DFT results

Pb2SSe (R-3m) | GW (G0W0 from PBE) | theoretical lowest direct band-gap energy E_dir: 0.636 eV [lab value: PbS0.5Se0.5 (alloy, Fm-3m): band gap 0.33 eV (300 K)]
tetragonal BaAl₂HfO₆ (P4/mmm), at 7.5 GPa | PBE (remark: doubtful) | harmonic average of the effective mass of holes over crystal directions: 2.196 m0